Simulation summary

* wurtzite gallium(III) phosphide (P6_3mc, no. 186): PBE V/N 20.9 Å3/atom [experiment: GaP (F-43m): volume 20.24 Å³/atom (diffraction)]
* Ga2SeS (P-3m1, no. 164): PBE+D3(BJ) V/N 23.0 Å3/atom
* chalcopyrite copper aluminium diselenide: PBEsol V/N 21.3 Å3/atom [experiment: volume 21.54 Å³/atom (diffraction)]
* K2NiF4-type barium orthoplumbate: SevenNet-l3i5 (machine-learned potential) V/N 18.5 Å3/atom [experiment: volume 17.44 Å³/atom (diffraction)]
* Mg5Au2Zn5 (Pm): PBEsol V/N 17.8 Å3/atom
* Pt3Pd2 (R-3m, no. 166): MACE-MPA-0 (machine-learned potential) V/N 15.5 Å3/atom
* BiSbMnFeO6 (R3, no. 146): PBEsol V/N 11.8 Å3/atom
* Li2AgAl (F-43m): PBEsol V/N 15.2 Å3/atom [experiment: volume 16.00 Å³/atom (diffraction)]
* HfZr2N3 (P-3m1): PBE V/N 12.0 Å3/atom
* VTaC2 (P-6, no. 174): PET-OMat-S (machine-learned potential) V/N 11.0 Å3/atom
* SnSi2O6 (C2, no. 5): MACE-MPA-0 (machine-learned potential) V/N 14.9 Å3/atom
* Nb2As3P (C2/m, no. 12): PBE V/N 17.9 Å3/atom
* Ta3NbO10 (Pm, no. 6): PBE V/N 17.8 Å3/atom
* ScInGa2Al4O12 (P1, no. 1): MACE-MPA-0 (machine-learned potential) V/N 11.1 Å3/atom
* BaNbO3 (Pm-3m): SevenNet-0 (machine-learned potential) V/N 14.3 Å3/atom [experiment: volume 13.18 Å³/atom (diffraction)]
* Au3In2GaSb2 (Pmm2, no. 25): PBE V/N 25.2 Å3/atom